First-principles data

Compound & Symmetry & System & Method & Remark & Calculated band-gap energy [eV] & observed \\
\hline
InTe$_{2}$ & No. 164 & (10-10)-plane biaxial strain: +1% & EV93 & - & 0.00 & - \\
WAlO$_{4}$ & No. 12 & - & r2SCAN & - & 1.41 & - \\
Co$_{2}$Cu$_{3}$Pt$_{3}$ & No. 6 & keeping the Co$_{2}$Cu$_{3}$Ni$_{3}$ lattice & HSE06 & - & 0.00 & - \\
MgZr$_{8}$ & No. 191 & - & r²SCAN+SOC & - & 0.00 & - \\
CrB-type VB & Cmcm & -0.75% uniaxial strain along [100] & LAK & - & 0.00 & unstrained VB (Cmcm): band gap = 0 eV (metallic, no gap) \\
MgZnO2 & I-42d & +0.75% biaxial strain in the (001) plane & HSE06 & - & 3.68 & Mg0.5Zn0.5O (alloy): band gap = 4.5 eV (film) \\
Pt$_{2}$SiSn & No. 43 & keeping the Pt$_{2}$GeSn lattice & PBEsol & - & 0.00 & - \\
SrVF$_{6}$ & No. 225 & - & r²SCAN+SOC & - & 0.00 & - \\
CaIrO$_{3}$ & No. 182 & (0001)-plane biaxial strain: +1.5% & HISS & - & 0.00 & unstrained CaIrO3 (post-perovskite, Cmcm): band gap = 0.34 eV (resistivity) \\
K$_{2}$MgCoH$_{6}$ & No. 164 & pressure: 2.5 GPa & AM05 & - & 0.00 & - \\
C$_{14}$H$_{26}$NiO$_{6}$ & No. 2 & - & HISS & - & 4.64 & - \\
Ru2CuAl6 & C2/c & -1.5% uniaxial strain along [010], other dimensions held & HSE06 & - & 0.00 & - \\
PdCrO4 & Cmmm & spins up-up-down & AM05 & - & 0.00 & - \\
Bi2Te3-type In$_{2}$Te$_{3}$ & No. 166 & - & HSE03 & - & 0.00 & In2Te3 (α, F-43m): band gap = 1.2 eV (0 K) \\
TaTiCo$_{3}$Cu & No. 160 & - & PBEsol+DMFT & - & 0.00 & - \\
Sb$_{2}$Te$_{3}$ & No. 164 & +3% [1-100] uniaxial strain, lateral dimensions fixed & r²SCAN+D3(BJ) & - & 0.37 & unstrained Sb2Te3 (R-3m): band gap = 0.3 eV (300 K) \\
MgSbTe2Br & C2/m & - & PBEsol & - & 1.17 & - \\
In$_{2}$Al$_{2}$N$_{3}$Sb & No. 160 & - & HSE06 & - & 0.00 & - \\
Sn$_{3}$Si$_{3}$C$_{4}$Ge$_{2}$ & No. 156 & pressure: 1 GPa & PBEsol & - & 0.00 & - \\
HgTe & No. 164 & - & r²SCAN+D3(BJ) & - & 0.00 & HgTe (F-43m): band gap = 0 eV (a semimetal, at an unstated temperature) \\
Sr$_{3}$Ca$_{5}$Ni$_{2}$S$_{12}$ & No. 155 & (11-20)-plane biaxial strain: -2.4% & TPSS & - & 0.33 & - \\
Pt$_{5}$Cd & No. 65 & - & HSE06 & - & 0.00 & - \\
Hg2Cd4S3Se3 & P3m1 & +1.6% biaxial strain in the (0001) plane & HSE06 & - & 0.96 & - \\
CrSn$_{2}$ & No. 180 & +1.5% equibiaxial strain in (0001), other strain components zero & PBEsol+DMFT & - & 0.00 & - \\
Cd$_{2}$Mg$_{3}$S$_{3}$Se$_{2}$ & No. 44 & - & HSE06 & - & 2.83 & - \\
Ag2Cu4Pt & Imm2 & +2.4% uniaxial strain along [100] & r2SCAN & - & 0.00 & - \\
Mg$_{2}$ZrSnN$_{4}$ & No. 10 & - & HSE06 & - & 2.66 & - \\
WMoO$_{6}$ & No. 160 & - & r2SCAN & - & 2.21 & - \\
Ti2Br5F & Amm2 & - & HSE06+D3 & - & 1.62 & - \\
Pb2Bi2Te5 & P-3m1 & - & r²SCAN-L & - & 0.00 & - \\
KRhCl$_{6}$ & No. 148 & - & BEEF-vdW & doubtful: a missing or small moment may come from starting with too little spin, or none & 0.00 & - \\
Sr$_{2}$InBi$_{5}$ & No. 139 & Fmmm input geometry & r2SCAN & - & 0.00 & - \\